DFT results

formula; symmetry; case; functional; remark; result; experiment
Zn2Ga2S5; P1; -; HSE06; -; theoretical band gap 3.00 eV; -
Bi4O7; P-1; (110) surface, slab: large; the study of adsorption in HSE06+D4 (starting from r2SCAN's structures); -; adsorption energy of H by HSE06+D4 -1.25 eV; -
WF6; Pnma, orthorhombic; neutral W vacancy; r2SCAN+rVV10; -; change of the net moment by a vacancy 0.00 μB; -
ordered Cs0.5Li0.5Zn6Al; Amm2, orthorhombic; -; r2SCAN+rVV10; -; "elongation of the equilibrium shape 1.03; flatness of the equilibrium shape 1.96; share of the equilibrium shape on its main form of face 47 %"; -
CdCl2; P-3m1, trigonal; -; HSE06; -; "theoretical least direct gap 5.13 eV; theoretical band gap with spin-orbit coupling 4.97 eV"; CdCl2 (R-3m): band gap 6.4 eV (single crystal, near-normal-incidence reflectance)
MoPt2; Immm, orthorhombic; (101)-oriented surface; RPBE; -; "adsorption energy of H by RPBE -0.36 eV; adsorption energy of OH by RPBE -0.35 eV; adsorption energy of H less that of OH by RPBE -0.01 eV"; -
Mg7Zn8AlOF31; Cm, monoclinic; -; HSE06; -; theoretical least direct gap 4.95 eV; -
MgBe12C5N2; R-3m, rhombohedral; -; r2SCAN+rVV10; -; "shear modulus 220 GPa; Young's modulus 485 GPa"; -
NiCu2N; P4/mmm, tetragonal; (111)-oriented surface; r²SCAN; -; surface energy 0.75 J/m²; -
(C6H8ON5)(NO3); P-1, triclinic; -; r2SCAN+rVV10; -; "depth of the self-trapped hole's level 1.00 eV; hole self-trapping energy 0.42 eV"; -
Ag3Zn8AuSc4O16; P-3m1; -; r²SCAN; -; "density 6.00 g/cm³; energy above competing phases 1 meV/atom; cohesive energy 4.73 eV/atom"; -
Ga3SbAs2; Cmc21; -; r²SCAN; -; volume 24.7 Å³ per atom; -
RhBi2; P21/c; -; r2SCAN+rVV10; -; volume 24.5 Å³ per atom; volume 24.14 Å³/atom (diffraction)
Hf3ZrSi4O16; P-4m2; -; HSE06; -; theoretical band gap 6.56 eV; -
AgIn3P2Te2; P-4m2, tetragonal; -; r2SCAN+rVV10; -; formation energy -0.31 eV per atom; -
HfSn2O4; P42/mbc, tetragonal; -; r2SCAN+rVV10; -; net magnetic moment 0.00 μB per atom; -
CaY12Zr2TcO24; R-3; -; r²SCAN; the magnetic order is undecided; net magnetic moment 0.03 μB per atom; -
Si39P2Se40S39; P1, triclinic; -; vdW-DF3-opt2; -; energy above competing phases 27 meV/atom; -
PdZr8SbAs3Te8; R-3m; -; r²SCAN; -; bulk modulus 58 GPa; -
BaLuHO2; Imma, orthorhombic; -; r2SCAN+U ΔSCF, scaled to measurement; -; estimated energy of Ce³⁺'s lowest 4f-5d absorption 1.90 eV; -
CuNiVO4; P-1, triclinic; (001)-oriented surface, on: cation; r2SCAN+U; -; "adsorption energy of H2O on a metal or metalloid ion -0.38 eV; adsorption energy of NH3 on a metal or metalloid ion -0.64 eV; adsorption energy of H2O on a metal or metalloid ion less that of NH3 0.26 eV"; -
Mg2UN3; C2/m, monoclinic; -; r²SCAN; -; net magnetic moment 0.00 μB per atom; -
BiTa6O10(AsO4)5; P-4, tetragonal; -; r2SCAN+rVV10; -; net magnetic moment 0.00 μB per atom; -
Cs2Cd3TeS3; Pna21, orthorhombic; -; HSE06; -; theoretical band gap 2.84 eV; -